Computed values

Within r²SCAN+SOC, the neutral Vac_Se defect (site 3 of 4) in sodium titanium selenide NaTi5Se8 in #12 (supercell of 28 atoms) is found to have a N(E) within ~0.4 eV of E_F of 0.734 states/eV per atom.
Cd2SnSe3S in #8 was studied in DFT-r2SCAN, where its m_e* equals 0.19 m_e.
Within r²SCAN+rVV10, orthorhombic TlO4Cl is found to have a V/N of 15.9 Å³/atom. Experimentally, TlO4Cl (Pnma) has a volume of 17.02 Å³/atom (diffraction).
The (10-10) surface of RuRh in P-3m1 (9.3 Å film) was studied in HISS, where its calculated bandgap energy equals 0.00 eV.
The Ca_Sn defect in alpha-Sn in #227 (1 out of 32) was studied in SOGGA, where its ΔE_sub equals 1.12 eV.
the intermetallic YZn2Ga2(100) surface in #129 (8.1 Å thick film) was studied in DFT-PBEsol, where its surface formation energy equals 1.30 J/m^2.
Within DFT-PBEsol, Hf2Zr2Ta3NbSn4 in #5 (remark: doubtful: the cell and its end members may not have kept one structure) is found to have a mixing enthalpy with respect to I4mm HfZrNb2Sn2 and I4mm HfZrTa2Sn2 of 0.151 meV per atom.
Within DFT-HSE06, the neutral Ga_Ir defect in intermetallic BaIrGa6 in #123 (supercell of 32 atoms) is found to have a N(E) within ~0.4 eV of E_F of 0.286 states/eV per atom.
Within DFT-r2SCAN, the neutral Vac_Ga defect in intermetallic BaPd3Ga4 in #123 (supercell of 32 atoms) is found to have a mean outward relaxation of the nearest neighbours around the defect of 0.003 Å and a largest displacement of a host atom of 0.149 Å.
The neutral Va_Rh defect (4-fold site) in scandium vanadium rhodium boride Sc2VRh5B2 in #127 (supercell of 40 atoms) was studied in HSEsol, where its N(E) within ~0.4 eV of E_F equals 0.237 states/eV per atom, its spin polarization near the Fermi level equals 22.91 %, its net spin magnetization integrated over the cell equals 7.013 Bohr magnetons and its highest spin magnetic moment among all atomic sites equals 1.480 Bohr magnetons.
The In_Y defect in yttrium manganese sulfide Y2MnS4 in #141 (1 out of 8) was studied in DFT (LDA), where its net spin magnetization integrated over the cell equals 20 Bohr magnetons and its highest spin magnetic moment among all atomic sites equals 4.667 Bohr magnetons.
Within BLYP, the As_Sn defect (site 2 of 2) in intermetallic Cu5AuSn2 in #38 (doped with 12.5% arsenic) is found to have a N(E) within ~0.4 eV of E_F of 0.268 states/eV per atom.
Within HISS, the intermetallic Mn3Ga2Al(100) surface in #65 (3.8 Å thick film) (remark: doubtful: it includes the strain energy of another functional's geometry) is found to have a surface formation energy of 0.78 J/m^2.
Within r²SCAN+rVV10, the neutral Vac_Cl defect (site 2 of 3) in tantalum chloride TaCl4 in #12 (40-atom simulation cell, Cl-rich chemical potentials) is found to have an energy of formation of 3.63 eV.
Within DFT-r2SCAN, the Hf_Nb defect in strontium niobium nitride Sr2NbN3 in #15 (1 out of 4) is found to have a net spin magnetization integrated over the cell of 1 Bohr magnetons and a highest spin magnetic moment among all atomic sites of 0.509 Bohr magnetons.
Within HISS, the Li_Ga defect in manganese gallium germanide MnGaGe in #129 (1 out of 8) is found to have a N(E) within ~0.4 eV of E_F of 0.241 states/eV per atom, a spin polarization near the Fermi level of 10.26 %, a net spin magnetization integrated over the cell of 32.5 Bohr magnetons and a highest spin magnetic moment among all atomic sites of 4.317 Bohr magnetons.
Within DFT-r2SCAN, the Ti_Ir defect in potassium sodium iridium hydride K2NaIrH6 in #225 (1 out of 4) (remark: doubtful: the run may have ended in a false, metastable or unconverged electronic or spin state) is found to have a calculated widest gap in the density of states around E_F of 1.623 eV and a calculated E_LUMO − E_HOMO of 0.000 eV.
the intermetallic NbFe3Ga2(10-10) surface in #164 (10.7 Å thick film) was studied in DFT-PBEsol, where its surface formation energy equals 2.66 J/m^2.
The neutral Se_i defect in cesium sodium selenide CsNaSe in #129 (24-site supercell, all Δμ = 0 relative to the elemental phases) was studied in DFT-r2SCAN, where its energy of formation equals 0.57 eV.
Within DFT (LDA), Sn6CGe5 in #1 is found to have a N(E) within ~0.4 eV of E_F of 0.158 states/eV per atom.
the intermetallic Mn2FeCo(100) surface in #119 (3.5 Å thick film) was studied in SevenNet-0 (machine-learned potential), where its surface formation energy equals 1.94 J/m^2.
The neutral Va_Ag defect in Ag3VS3Se in #160 (32-site supercell, all Δμ = 0 relative to the elemental phases) was studied in DFT-HSE06 (remark: doubtful: it includes the strain energy of another functional's geometry), where its energy of formation equals 0.85 eV.
Within DFT-HSE06, Sn substituting for Si in Mg2Si in Fm-3m (1 in 16) is found to have a ΔE_sub of 0.02 eV.
the intermetallic Co2Pt(110) surface in #139 (7.4 Å thick film) was studied in BEEF-vdW, where its N(E) within ~0.2 eV of E_F equals 1.149 states/eV per atom, its spin polarization near the Fermi level equals -64.76 % and its highest spin magnetic moment among all atomic sites equals 1.907 Bohr magnetons.
Within DFT-HSE06, the (010) surface of TlHgCl3 in Pnma (4.3 Å film) is found to have an EA of 3.44 eV.
intermetallic Ca2LaY in #99 was studied in DFT-PBEsol, where its E_form equals 0.05 eV per atom.
Within DFT-r2SCAN, the neutral B_Se defect (site 3 of 4) in K2B2Se7 in #2 (supercell of 44 atoms) is found to have a calculated widest gap in the density of states around E_F of 1.374 eV and a calculated E_LUMO − E_HOMO of 1.374 eV.
Within MACE-MPA-0 (machine-learned potential), intermetallic Fe2Al3 in #139 is found to have a V/N of 12.2 Å³/atom.
intermetallic SrMgPdAg in #160 was studied in HISS+SOC, where its N(E) within ~0.2 eV of E_F equals 0.336 states/eV per atom and its Fermi velocity averaged over the Fermi surface equals 9.058 10⁵ m/s.
intermetallic TaNb3Ni4 in #107 was studied in DFT-r2SCAN, where its E_form equals -0.16 eV per atom.
intermetallic Co3PdPtNi3 in #69 was studied in DFT-r2SCAN, where its net spin moment equals 1.12 μ_B/atom.
The neutral Vac_N defect (next to 2 Hf and 4 Zr) in HfZrCN in #99 (supercell of 48 atoms) was studied in HSEsol, where its N(E) within ~0.4 eV of E_F equals 0.185 states/eV per atom.